Calculated properties

## L12 Fe3Pt (Pm-3m)
PBEsol results
average volume per atom: 12.6 A^3/atom
measured: volume = 14.49 Å³/atom (diffraction)

## triclinic ZrTa<sub>3</sub>Pt<sub>2</sub>Ge<sub>4</sub> (P1, #1), 50% unlike-species pairs, P1 ordering
r2SCAN+D3(BJ)-ATM results
remark: doubtful: it includes the strain energy of another functional's geometry
formation energy: -0.45 eV atom⁻¹

## triclinic HfZr<sub>3</sub>O<sub>8</sub> (P1, #1)
r2SCAN+rVV10 results
remark: doubtful: it includes the strain energy of another functional's geometry
formation energy: -3.88 eV atom⁻¹

## D8m W<sub>5</sub>Si<sub>3</sub>, (110)-plane biaxial strain: +1.6%
HSE06 results
average volume per atom: 14.5 A^3/atom

## cubic TaMo<sub>2</sub> (Fd-3m, #227), constrained to the TaV<sub>2</sub> lattice
r²SCAN results
mean nearest-neighbor separation: 2.657 Å
mean Mo-site bond distance (CN = 6): 2.513 Å

## orthorhombic Li<sub>5</sub>NBr<sub>2</sub> (Immm, #71), +3% equibiaxial strain in (001), other strain components zero
DD-RSH-CAM results
calculated band gap: 4.25 eV

## rhombohedral LaZrN<sub>2</sub> (R-3m, #166), (0001)-plane biaxial strain: +2.25%
rev-vdW-DF2 results
electronic DOS in a window of about ±0.2 eV centered on the Fermi energy: 0.272 states/eV per atom
avg. Fermi velocity v<sub>F</sub>: 7.262 10⁵ m/s
energy relative to the unstrained structure: 13.51 meV/atom
average in-plane stress (σ<sub>xx</sub> + σ<sub>yy</sub>)/2 (tensile > 0): 6.594 GPa

## trigonal Cs<sub>2</sub>MnF<sub>6</sub> (P-3m1, #164)
SevenNet-0 (machine-learned potential) results
average volume per atom: 19.5 A^3/atom

## rhombohedral Ti<sub>4</sub>C<sub>3</sub>As (R-3m, #166)
PET-OMAD-S (machine-learned potential) results
lowest ω<sub>opt</sub>(Γ) (< 0 if imaginary): 112.4 cm⁻¹

## triclinic ZnAuAg<sub>3</sub> (P1, #1)
r²SCAN results
average volume per atom: 16.7 A^3/atom

## monoclinic Ti<sub>2</sub>Nb<sub>2</sub>C<sub>3</sub> (C2/m, #12)
PET-MAD-S 1.6 (machine-learned potential) results
bulk modulus: 186 GPa

## hexagonal MgPd<sub>3</sub> (P6<sub>3</sub>/mmc, #194)
r2SCAN+rVV10 results
electronic DOS in a window of about ±0.2 eV centered on the Fermi energy: 0.956 states/eV per atom

## rhombohedral Sc<sub>5</sub>Hf<sub>3</sub>C<sub>8</sub> (R-3m, #166), constrained to the Sc<sub>5</sub>Hf<sub>3</sub>N<sub>8</sub> lattice
r2SCAN+rVV10 results
electronic DOS in a window of about ±0.4 eV centered on the Fermi energy: 0.470 states/eV per atom

## orthorhombic Cd<sub>2</sub>MgSbBi (Cmc2<sub>1</sub>, #36)
HSE06 results
calculated band gap: 0.00 eV

## monoclinic Na<sub>2</sub>ScSbSe<sub>2</sub>S<sub>2</sub> (P2/m, #10)
LDA results
remark: doubtful: it includes the strain energy of another functional's geometry
formation energy: -1.30 eV atom⁻¹

## Fe5Co4Pt (P4/mmm)
PBEsol results
mass density: 10.29 g/cm³
mean nearest-neighbor separation: 2.440 Å
a: 2.753 Å
cell length c: 15.12 Å
mean Pt-site bond distance (CN = 8): 2.655 Å